DFT-PBEsol predicts that chalcopyrite copper gallium telluride [I-42d] has a V/N of 26.8 Å3/atom. DFT-PBEsol gives Ga5N3P2 [R3m] (+1.5% biaxial strain in the (0001) plane) a V/N of 14.9 Å3/atom. DFT-r2SCAN predicts that Cd6TiO8 [Fm-3m] (at 2 GPa) has a V/N of 13.4 Å3/atom. DFT-PBEsol predicts that Ti2Ni2SiGe [P21/m] (pressure: 8 GPa) has a V/N of 12.6 Å3/atom. DFT-r2SCAN gives CaCuAsF [P4/nmm] (-0.5% [100] uniaxial strain) a V/N of 16.3 Å3/atom. SG4 gives NaF5 [I41/amd] (at 20 GPa) a V/N of 9.9 Å3/atom. MEAM (force field) predicts that Fe5Co2Ni intermetallic [I4/mmm] has a V/N of 11.6 Å3/atom. DFT-PBEsol gives Ra2LaOsO6 (radium lanthanum osmium oxide) [Fm-3m] a V/N of 16.0 Å3/atom. PET-OMat-S (machine-learned potential) gives NpGa3 intermetallic [P4/mmm] (+1.5% [110] uniaxial strain) (remark: not the ground state) a V/N of 19.6 Å3/atom. DFT-PBEsol predicts that Cs3LuF6 (cesium lutetium fluoride) [Fm-3m] has a V/N of 23.5 Å3/atom. PET-OMAD-S (machine-learned potential) predicts that BiF3 [P63/mmc] (at 5 GPa) has a V/N of 12.3 Å3/atom. In experiments on BiF3 (Fm-3m) at ambient pressure, the volume is 12.10 Å³/atom (295 K, diffraction). DFT-HSE06 predicts that TaHf7N4 [P3m1] (-0.8% biaxial strain in the (0001) plane) has a V/N of 15.0 Å3/atom. DFT-PBEsol gives TaCoCu4 intermetallic [F-43m] a V/N of 12.0 Å3/atom. MACE-MPA-0 (machine-learned potential) gives UCo4Al intermetallic [F-43m] a V/N of 13.2 Å3/atom. PET-OMAD-S (machine-learned potential) gives HgWO4 (mercury tungstate) [I41/a] a V/N of 12.9 Å3/atom. Experiment gives HgWO4 (C2/c) a volume of 13.47 Å³/atom (295 K, diffraction). DFT-r2SCAN predicts that KTlCdSiS4 [I222] has a V/N of 24.5 Å3/atom.